{"compound": "ordered W0.5Mo0.5O3", "space_group": "P4mm", "system": "+2% (001) biaxial strain", "method": "PBEsol", "remark": "doubtful: the gap is so narrow that the bands may be crossed or inverted", "theoretical smallest direct gap [eV]": 0.104}
{"compound": "boron monoarsenide", "space_group": "P63mc", "system": "using the BP cell parameters", "measured": "unstrained BAs (zinc blende, F-43m): smallest direct gap 4.12 eV (300 K, spectroscopic ellipsometry)", "method": "GFN1-xTB (tight binding)", "theoretical smallest direct gap [eV]": 2.655}
{"compound": "CaO6SrTi2", "space_group": "Cmmm", "method": "GLLB-SC", "theoretical smallest direct gap [eV]": 4.207}
{"compound": "AlGaInO6Y", "space_group": "R3", "system": "+1% equibiaxial strain in (0001), other strain components zero", "method": "HSE06@PBE", "theoretical smallest direct gap [eV]": 4.374}